Computed values

Compound, Symmetry, System, Functional, Remark, Result, measured
monoclinic La3IrPt2, C2/m, "Zn_Pt center (site 1 of 2), 1/12 substitution", r²SCAN, -, density of states within about 0.4 eV of the Fermi level 0.613 states/eV per atom, -
monoclinic Ba2SrAg3O6, C2/m, -, PBEsol, doubtful: it relaxed to a cell whose proportions differ from the given one's by over 8%, formation energy -1.52 eV/atom, -
orthorhombic Ni4Zn3Ge, Fmmm, -, r²SCAN, -, volume 11.7 Å³/atom, -
HfTaSe2Te2, P2/m, "sheet, 3 layers", HSE06+D3(BJ), -, calculated band gap 0.00 eV, -
monoclinic TaW3SSe7, Pm, -, r²SCAN+rVV10, -, lattice constant a 5.761 Å; lattice constant b 3.325 Å; lattice constant c 12.95 Å, -
monoclinic Be2Hg5Te7, Cm, "neutral V_Hg center (site 4 of 5), relative to the pure elements, supercell of 42 atoms", WC, doubtful: it includes the strain energy of another functional's geometry, formation energy 1.09 eV, -
orthorhombic ZnP2, Pna21, -, PBEsol, -, hole mass (harmonic mean over directions) 0.385 m_e, "ZnP2 (P21/c): hole mass 4.27 m_e (along a, exciton reflectivity and transmission spectra)"
RhHg2, P4/mmm, "neutral Rh vacancy, 24-atom cell", r²SCAN, -, mean outward shift of the defect site's first shell of neighbours -0.047 Å; largest shift of a host atom 0.066 Å, -
rhombohedral Ba6IrPt2, R-3, "Co_Ir center, 1/4 substitution", r²SCAN, -, density of states within about 0.4 eV of the Fermi level 0.697 states/eV per atom, -
In2Ga4As5Sb, C2, "neutral As vacancy (site 2 of 3), 24-atom cell, from the pure elements", PET-MAD-S 1.6 (machine-learned potential), -, formation energy 2.91 eV, -
tetragonal Ni3AuZn2, P4/mmm, "(101)-oriented surface, film 8.0 angstroms in thickness", PBEsol, -, surface energy 1.88 J/m2, -
CoPt2Ni, I4/mmm, "(100) surface, 5.7 Å film", PBEsol, -, density of states within about 0.2 eV of the Fermi level 1.526 states/eV per atom; spin polarisation near the Fermi level -50.50 %; largest spin moment on one atom 2.078 μB, -
orthorhombic HgZn4STe4, Imm2, "(100)-oriented surface, film 8.5 angstroms in thickness", LDA, doubtful: it includes the strain energy of another functional's geometry, surface energy 0.46 J/m2, -
tetragonal FrLiWO4, I-4, "neutral O_i center, supercell of 28 atoms", r²SCAN, -, net spin moment of the cell 2 μB; largest spin moment on one atom 1.486 μB, -
orthorhombic Si2As2O, Cmc21, -, TM, -, onset of strong absorption (10 per μm) 2.510 eV; reflectance at 589 nm 30.90 %; refractive index at 589 nm 3.493; extinction coefficient at 589 nm 0.184; refractive index at 193 nm 1.549; extinction coefficient at 193 nm 2.252, -
trigonal SnAg2InBi, P3m1, -, r²SCAN+D3(BJ)-ATM, -, volume 25.1 Å³/atom, -
tetragonal CsRbTeCl4Br2, I-4m2, -, r²SCAN, -, volume 33.4 Å³/atom, -
tetragonal TaNbRu4Rh2, P4/mmm, "W_Nb center, 1/4 substitution", r²SCAN+rVV10, doubtful: it includes the strain energy of another functional's geometry, substitution energy 0.57 eV, -
monoclinic In3GaAl2N6, C2, "Cd_Al center, 1/8 substitution", r²SCAN, -, calculated widest gap near the Fermi level 1.110 eV; calculated gap between filled and empty levels 0.000 eV, -
CaGeO3 perovskite, Pnma, "Er_Ca center, 1/8 substitution", HSE06, doubtful, calculated widest gap near the Fermi level 3.596 eV; net spin moment of the cell 2.75 μB; largest spin moment on one atom 2.950 μB, -
tetragonal Fe2Ni9Cu, P4/mmm, "neutral Cu_Fe center, supercell of 48 atoms", PBEsol, -, mean outward shift of the defect site's first shell of neighbours 0.013 Å; largest shift of a host atom 0.016 Å, -
cubic MgScIrNi, F-43m, -, PBEsol, -, calculated band gap 0.00 eV, -
brownmillerite-type Sr2In2O5, -, -, HSE06, -, calculated widest gap near the Fermi level 2.319 eV; calculated gap between filled and empty levels 2.319 eV, -
monoclinic MgSn3Zn2O6, Cm, "neutral Cu_i center, relative to the pure elements, supercell of 24 atoms", rVV10, doubtful: a label or description may not fit the structure that was computed, formation energy 2.40 eV, -